Calculated properties

Crystal	Symmetry	System	Method	Remark	Result	expt.
NaCl-type CuBr	-	-	MACE-MPA-0 (machine-learned potential)	-	polycrystalline longitudinal sound velocity 3.177 km/s; polycrystalline transverse sound velocity 1.357 km/s; θD from elastic constants 168.6 K	CuBr (F-43m): longitudinal speed of sound = 3.33 km/s (single crystal, low temperature, resonant Brillouin scattering), Debye temperature = 207 K (300 K)
InGaAlN3	P3m1	-	PBEsol+D3	-	E_f -0.64 eV atom⁻¹	-
chalcopyrite CuAlSe2	-	+3% biaxial strain in the (001) plane	DFT-PBEsol	-	softest optical mode frequency at q = 0 (negative if unstable) 58.46 cm-1	-
ErSi2	P6/mmm	-	DFT-PBEsol	doubtful	electronic density of states near the Fermi level (within about 0.2 eV) 2.145 states/eV per atom; average Fermi velocity 1.005 10⁵ m/s	-
Sr3CdF8	Pm-3m	-	PBE+D3	-	volume per atom 15.8 Å³/atom	-
δ-WC	-	-	CHGNet 0.3.0 (machine-learned potential)	-	elastic stiffness coefficient c44 33.27 GPa; Poisson's ratio (Voigt–Reuss–Hill average) 0.371; polycrystalline longitudinal sound velocity 4.492 km/s; polycrystalline transverse sound velocity 2.033 km/s; θD from elastic constants 310.5 K	C44 = 328 GPa (single crystal), Poisson's ratio = 0.22 (298 K), longitudinal speed of sound = 7060 m/s (ceramic, hot-pressed armor-grade), transverse speed of sound = 4.18 km/s (ultrasonic), Debye temperature = 453 K
SbNbS4	Cmmm	-	SevenNet-0 (machine-learned potential)	-	E_f -0.46 eV atom⁻¹	-
Li6SiMoO8	Pm	+1.5% biaxial strain in the (001) plane	PBE0@PBE	-	computed lowest direct band-gap energy E_dir 5.443 eV	-
Na2TaNbO6	R-3	-	SevenNet-0 (machine-learned potential)	-	elastic stiffness coefficient c11 230.9 GPa; elastic stiffness coefficient c12 79.43 GPa; elastic stiffness coefficient c13 83.77 GPa; elastic stiffness coefficient c33 222.9 GPa; elastic stiffness coefficient c44 -7.62 GPa	-
SnSe2	-	sheet	DFT-PBE	-	in-plane ⟨Y2D⟩ 55.43 N/m	-
Sb4STe5	Pm	-	PBE+D3(BJ)	-	shortest Te–neighbor distance in the first coordination shell 2.976 angstrom; maximum first-shell bond length around tellurium 3.203 angstrom	-
coesite (SiO2)	C2/c	-	DFT-PBEsol	-	volume per atom 11.6 Å³/atom	volume = 11.45 Å³/atom (diffraction)
Al2AsSb	R3m	-	PET-OMAD-S (machine-learned potential)	-	volume per atom 25.9 Å³/atom	-
Ge2BiSb3Te8	Pm	-0.75% biaxial strain in the (001) plane	rev-vdW-DF2	-	computed lowest direct band-gap energy E_dir 0.299 eV	-
Zr4HfS10	Immm	-	r2SCAN+D3(BJ)	doubtful: it includes the strain energy of another functional's geometry	E_f -1.60 eV atom⁻¹	-
Si3Ge5	P-43m	-	DFT-PBE	-	cell parameter a 5.649 angstrom; crystal density 4.122 g/cc; mean distance to the closest neighbouring atom 2.441 angstrom; shortest Si–neighbor distance in the first coordination shell 2.436 angstrom; maximum first-shell bond length around silicon 2.436 angstrom	-
MgZnO2	P3m1	-	DFT-PBE	doubtful	Poisson's ratio (Voigt–Reuss–Hill average) 0.338; polycrystalline longitudinal sound velocity 6.641 km/s	-
Zr3Co3Ge2Si	P-6	-	DFT-PBEsol	doubtful	net magnetization 0.05 μB/atom	-
HgS	P63mc	-	DFT (r2SCAN)	-	K0 58 GPa	HgS (α (cinnabar), P3121): bulk modulus = 19.4 GPa (298 K)
KNaHI	P4mm	-	WC	-	volume per atom 31.4 Å³/atom	-
Pb2AlTaO6	P4/mmm	+0.5% biaxial strain in the (001) plane	DFT-PBE	-	cell parameter a 4.006 angstrom; length of lattice vector c 7.875 angstrom; crystal density 9.437 g/cc; mean distance to the closest neighbouring atom 2.109 angstrom; shortest Pb–neighbor distance in the first coordination shell 2.629 angstrom; maximum first-shell bond length around lead 3.001 angstrom	-
Sn2SiGeO8	Cmmm	at 2 GPa	DFT-PBEsol	-	computed bandgap energy 1.53 eV	-
GeTiO4	P-3m1	P-3m1 order with 62% unlike pairs	DFT-PBEsol	-	crystal density 2.263 g/cc; mean distance to the closest neighbouring atom 1.752 angstrom; cell parameter a 5.739 angstrom; length of lattice vector c 18.98 angstrom	-
MoWSe4	P-3m1	+2.4% uniaxial strain along [11-20]	PBE+D3(BJ)	-	cell parameter a 3.287 angstrom; length of lattice vector c 25.42 angstrom; crystal density 8.201 g/cc; mean distance to the closest neighbouring atom 2.526 angstrom; shortest Se–neighbor distance in the first coordination shell 2.522 angstrom; maximum first-shell bond length around selenium 2.548 angstrom	-